| compound | symmetry | system | lab value | functional | remark | result |
|---|---|---|---|---|---|---|
| MgZnO<sub>2</sub> | C2/m | -3% uniaxial strain parallel to [010] | MgZnO2 (alloy, P63mc): band gap 4.5 eV (film) | DFT (PBEsol) | - | calculated smallest direct gap 2.424 eV |
| LiYI4 | C2/m | - | - | HSE06+D3 | without LO-TO splitting | top optical phonon 233 cm⁻¹ |
| VW<sub>2</sub> | P-3m1 | - | - | HSE06 hybrid DFT | doubtful: it includes the strain energy of another functional's geometry | energy of formation -0.10 eV per atom |
| LaMn<sub>2</sub>AlGaC | P4mm | - | - | SevenNet-0 (machine-learned potential) | - | shear modulus (Hill average) 48.66 GPa; Young's modulus (Hill average) 129.2 GPa; elastic constant C11 178.4 GPa; elastic constant C12 112.4 GPa; elastic constant C13 93.72 GPa; elastic constant C33 167.6 GPa |
| W3V | P4/mmm | - | - | DFT-LDA | doubtful | density of states within about 0.2 eV of the Fermi level 0.397 states/eV per atom |
| TaReMoP3 | Cm | - | - | PET-MAD-S 1.6 (machine-learned potential) | without LO-TO splitting | top optical phonon 406 cm⁻¹ |
| Rb<sub>2</sub>NaGaI<sub>4</sub> | P2/m | - | - | mBEEF | - | calculated band gap 3.64 eV |
| RbCdYBr5Cl | P1 | -1% uniaxial strain along [001] | - | r2SCAN meta-GGA | - | volume 36.9 Å³ per atom |